crystal	symmetry	system	functional	result	experimental value
tetragonal SiS2	I-42d	-1.6% biaxial strain in the (110) plane	PBEsol	calculated lowest direct bandgap 2.916 eV	-
LiNbO3	P4mm	-	SCAN	mean atomic volume 12.8 Å^3/atom	LiNbO3 (R3c): volume 10.62 Å³/atom (diffraction)